crystal; symmetry; case; theory; result; experimental value
LiCl·H2O; Pmma; -; r²SCAN+rVV10; volume 11 Å³ per atom; LiH2ClO (Cmcm): volume 11.26 Å³/atom (173 K, diffraction)
silicon(IV) oxide (SiO2); I41/amd; -; DFT-r2SCAN; "elastic shear modulus 19 GPa; Young modulus 52 GPa"; "SiO2 (P3121): shear modulus 44.3 GPa (295 K, Voigt-Reuss-Hill average of measured elastic constants); SiO2 (amorphous, vitreous silica): Young's modulus 75 GPa"
Ba4O26Ti11; P1; -; DFT-HSE06; computed energy band gap 4.2 eV; -
strontium oxyorthosilicate (Sr3SiO5); P4/ncc; (111) face; r²SCAN+rVV10; surface formation energy 1.3 J/m2; -
Ca3MoO6; R-3c; -; DFT-r2SCAN; bulk modulus B 100 GPa; -
Mn4Ir7Si6; Im-3m; -; DFT-r2SCAN; "largest local moment 4.01 μ_B; magnetisation μ_0M 0.00 T; magnitude of the spin polarisation of the Fermi-level density of states 0.00 %; magnetic energy difference ΔE = E_other − E_FM (lowest-energy other order) -31 meV per magnetic atom"; -
Al3Eu(11-24) slab; P63/mmc; -; DFT-r2SCAN; surface formation energy 1.0 J/m2; -
N3TaTh(100) slab; Pnma; -; DFT-r2SCAN; VBM depth below vacuum 4.9 eV; -